Computed values

Compound; Space group; Functional; Result; experimental value
BaTa₆O₁₆; Amm2; hybrid DFT (HSE06); "computed minimum direct band gap 4.49 eV; computed E_g^SOC 3.75 eV; density 8.17 g/cc; energy relative to competing phases 7 meV atom⁻¹"; -
Cs2PtTe3; P21/m; hybrid DFT (HSE06); "computed minimum direct band gap 1.52 eV; computed E_g^SOC 1.45 eV"; -
MgZn₂O₃; P31m; hybrid DFT (HSE06); "computed minimum direct band gap 3.26 eV; density 4.72 g/cc; energy relative to competing phases 26 meV atom⁻¹"; MgZn2O3 (alloy, P63mc): band gap 3.99 eV (film, optical transmission)
Li₁₅GdCO₇; Cm; hybrid DFT (HSE06); computed minimum direct band gap 2.85 eV; -
InReO4; I41/a; DFT (r2SCAN); computed minimum direct band gap 2.08 eV; -
BaLa₂ZnSe₅; I4/mcm; hybrid DFT (HSE06); computed minimum direct band gap 1.65 eV; -
Be2GeO4; R-3; hybrid DFT (HSE06); "computed minimum direct band gap 6.22 eV; computed E_g^SOC 6.22 eV"; -
LuGaO₃; R3̄; hybrid DFT (HSE06); computed minimum direct band gap 5.78 eV; -